DFT results

FeIn$_{2}$SnO$_{6}$ (No. 148), AFM stacking of FM (10-10) layers
functional: r2SCAN meta-GGA
magnetic moment per atom: 0.00 μB per atom

IrCo$_{2}$Cu$_{2}$Al (No. 44)
functional: HSEsol
magnetic moment per atom: 0.79 μB per atom

Ag$_{3}$Mn$_{3}$VS$_{8}$ (No. 166)
functional: DFT (PBEsol)
magnetic moment per atom: 0.77 μB per atom

Mg$_{5}$Co$_{6}$Al (No. 71)
functional: PBEsol+SOC
remark: doubtful: the result may owe much to the strain of another method's geometry
magnetic moment per atom: 0.54 μB per atom

HfMn$_{3}$Ga$_{8}$ (No. 156), pressurized to 1.5 GPa
functional: DFT (PBEsol)
magnetic moment per atom: 0.78 μB per atom

CoNi$_{5}$ (No. 123)
functional: PBEsol+SOC
magnetic moment per atom: 0.78 μB per atom

TiCo$_{4}$Ge$_{3}$ (No. 139)
functional: mBEEF
magnetic moment per atom: 0.47 μB per atom

Ba$_{3}$FeTa$_{2}$O$_{9}$ (No. 164), +3% (0001) biaxial strain, out-of-plane dimension fixed
functional: r2SCAN+rVV10
magnetic moment per atom: 0.27 μB per atom

AgCu$_{4}$CoSn$_{2}$ (No. 25), under biaxial strain of +2% in the (010) plane
functional: DFT (PBEsol)
remark: doubtful
magnetic moment per atom: 0.07 μB per atom

CePdIn$_{2}$ (No. 63)
functional: DFT (PBEsol)
magnetic moment per atom: 0.14 μB per atom
measured: saturation moment per atom 0.4 μB (powder, 4.2 K, Faraday balance)

NpSi (No. 11), +4.5% (100) biaxial strain, out-of-plane dimension fixed
functional: MS-B86bl
magnetic moment per atom: 0.00 μB per atom

C$_{12}$H$_{14}$MnN$_{4}$O$_{14}$ (No. 2), pressurized to 1 GPa
functional: LDA+U
magnetic moment per atom: 0.11 μB per atom

LaCoZn3 (Pm-3m)
functional: DFT (PBEsol)
magnetic moment per atom: 0.02 μB per atom

HgCoC$_{4}$N$_{4}$Se$_{4}$ (No. 82)
functional: DFT-LDA
magnetic moment per atom: 0.21 μB per atom

ZrMnNi$_{4}$Te$_{6}$ (No. 6)
functional: rev-vdW-DF2
magnetic moment per atom: 0.14 μB per atom

Mg5CuNi2O8 (P4/mmm)
functional: OFR2
magnetic moment per atom: 0.20 μB per atom

Mg2MnCl6 (C2/m), spins alternating (110) planes
functional: B3PW91
magnetic moment per atom: 0.00 μB per atom

CdCr$_{2}$VO$_{6}$ (No. 146), uniaxial [11-20] strain of +1%
functional: HSEsol
magnetic moment per atom: 0.70 μB per atom

gamma′-TiCo$_{3}$, uniaxial [111] strain of +2.4%
functional: DFT (PBEsol)
remark: doubtful
magnetic moment per atom: 0.69 μB per atom

Cu2Sb-type MnAlGe, uniaxial [100] strain of +0.5%
functional: HSE06 hybrid DFT
magnetic moment per atom: 1.19 μB per atom
measured: unstrained MnAlGe (Cu2Sb type, P4/nmm): saturation moment per atom 0.567 μB

ScBi2FeO6 (R-3)
functional: r2SCAN meta-GGA
magnetic moment per atom: 0.50 μB per atom

Fe7Co (R-3m)
functional: PBEsol+SOC
magnetic moment per atom: 2.21 μB per atom

Co5CuIn6 (Cmmm)
functional: DFT (PBEsol)
magnetic moment per atom: 0.21 μB per atom

Hf$_{2}$Ru$_{3}$N$_{5}$ (No. 139)
functional: DFT (PBEsol)
magnetic moment per atom: 0.10 μB per atom

PtCoNi$_{2}$Al$_{4}$ (No. 38)
functional: r2SCAN meta-GGA
magnetic moment per atom: 0.18 μB per atom

KPrS$_{2}$ (No. 166), under biaxial strain of -0.8% in the (0001) plane
functional: r2SCAN meta-GGA
magnetic moment per atom: 0.50 μB per atom

TiMoTaO6 (P-31c), -1.5% uniaxial strain along [11-20]
functional: r2SCAN meta-GGA
magnetic moment per atom: 0.33 μB per atom

KV$_{2}$S$_{2}$O (No. 123), under biaxial strain of +1.6% in the (001) plane
functional: DFT-LDA
magnetic moment per atom: 0.00 μB per atom

Co$_{4}$PdPt$_{3}$ (No. 8), +2.25% [100]/[010] shear strain
functional: DFT (PBEsol)
magnetic moment per atom: 1.12 μB per atom

Co$_{8}$Fe$_{4}$AlSi$_{3}$ (No. 221), under biaxial strain of -3% in the (001) plane
functional: r2SCAN meta-GGA
magnetic moment per atom: 1.43 μB per atom

Co$_{3}$CuNi$_{4}$ (No. 8), under biaxial strain of +1.5% in the (001) plane
functional: r2SCAN meta-GGA
magnetic moment per atom: 1.07 μB per atom

MnFe3PtNi (Pmm2)
functional: HSE06 hybrid DFT
magnetic moment per atom: 2.32 μB per atom